## CoK3O4 (Pmma, No. 51)
r2SCAN+U results
volume: 19.4 Å³ per atom

## barium thulium oxide (Ba3Tm2O6) (R3, No. 146)
r2SCAN results
volume: 19.5 Å³ per atom

## K2Co(HPO3)2·2H2O (C2/m, No. 12)
r2SCAN results
volume: 11.6 Å³ per atom
lab value: volume = 11.56 Å³/atom (295 K, diffraction)

## thorium rhenium telluride (Th2ReTe) (P63/mmc, No. 194)
PBE results
volume: 29.7 Å³ per atom

## double perovskite CaIrO6Sr2
r2SCAN results
volume: 13.8 Å³ per atom

## dysprosium nickel boride (DyNiB4) (Cmmm, No. 65)
PBE results
volume: 9.7 Å³ per atom

## LiBH4 (Cc)
r2SCAN results
volume: 8.3 Å³ per atom

## BLiO6Si2 (C2, No. 5)
PBE results
volume: 11.2 Å³ per atom
lab value: BLiO6Si2 (P21): volume = 11.12 Å³/atom (diffraction)